PBE0 run on tetragonal MnBeZn2O4 in I-42m, No. 121 finished: V/N = 11 A^3/atom
HSE03 run on trigonal CaNi2AgZn2 in P-3m1, No. 164 finished: V/N = 17 A^3/atom
MACE-MPA-0 (machine-learned potential) run on monoclinic ZnGaAlS2O2 in C2, No. 5, -2% biaxial strain in the (001) plane finished: V/N = 16 A^3/atom
HSE12s run on Zr5In3 in Cmmm finished: V/N = 22 A^3/atom
r2SCAN+D3(BJ) run on hexagonal Zr2Ga in P63/mmc, No. 194 finished: V/N = 20 A^3/atom [lab value: Zr2Ga (I4/mcm): volume = 20.39 Å³/atom (diffraction)]
GFN1-xTB (tight binding) run on orthorhombic InAl3P3As in Amm2, No. 38 finished: V/N = 23 A^3/atom
r2SCAN+D3(BJ) run on trigonal ZrPtS3Te in P3m1, No. 156, -0.5% biaxial strain in the (0001) plane finished: V/N = 23 A^3/atom
r2SCAN+SOC run on trigonal In5AlN6 in P3m1, No. 156 finished: V/N = 15 A^3/atom
PBEsol run on monoclinic Na2CuGaF6 in C2/m, No. 12 finished: V/N = 14 A^3/atom
r2SCAN+rVV10 run on trigonal rubidium hexachloroplumbate (Rb2PbCl6) in P-3m1, No. 164 finished: V/N = 29 A^3/atom [lab value: Rb2PbCl6 (Fm-3m): volume = 29.43 Å³/atom (diffraction)]
PET-OMat-S (machine-learned potential) run on orthorhombic MoRuCoSi3 in Pmm2, No. 25 finished: V/N = 15 A^3/atom
MS-PBEl run on rhombohedral ordered AlP0.5Sb0.5 in R3m, No. 160 finished: V/N = 25 A^3/atom
r2SCAN run on rhombohedral V6Mo in R-3, No. 148, +1.5% biaxial strain in the (0001) plane finished: V/N = 14 A^3/atom
PBEsol run on tetragonal potassium selenate (K2SeO4) in I4/mmm, No. 139 finished: V/N = 14 A^3/atom [lab value: K2SeO4 (Pnma): volume = 17.19 Å³/atom (diffraction)]
PBEsol run on rhombohedral Pb3Sn2S4Se in R3m, No. 160, -0.8% biaxial strain in the (0001) plane finished: V/N = 25 A^3/atom
SG4 run on tetragonal Ca5Au2O8 in I4/mmm, No. 139 finished: V/N = 13 A^3/atom
MACE-MPA-0 (machine-learned potential) run on orthorhombic RbZnAuS2 in Cmme, No. 67 finished: V/N = 27 A^3/atom
rSCAN run on tetragonal yttrium dicarbide, +2% biaxial strain in the (001) plane finished: V/N = 14 A^3/atom [lab value: unstrained YC2 (I4/mmm): volume = 13.95 Å³/atom (diffraction)]
HSE06 run on trigonal InGa2Al3As6 in P3m1, No. 156, +4.5% biaxial strain in the (0001) plane finished: V/N = 26 A^3/atom
HSE06 run on monoclinic MgZnHg2S4 in Cm, No. 8 finished: V/N = 24 A^3/atom
r2SCAN+D3(BJ) run on rhombohedral Sc2GeS4 in R-3m, No. 166 finished: V/N = 23 A^3/atom
PBEsol run on tetragonal ZnPt5P in P4/mmm, No. 123 finished: V/N = 15 A^3/atom
r2SCAN run on ScGaAl2N4 in Pmm2 finished: V/N = 12 A^3/atom
r2SCAN+rVV10 run on magnetite (ferroferric oxide), at 20 GPa finished: V/N = 10 A^3/atom [lab value: Fe3O4 (Fd-3m) at ambient pressure: volume = 10.56 Å³/atom (diffraction)]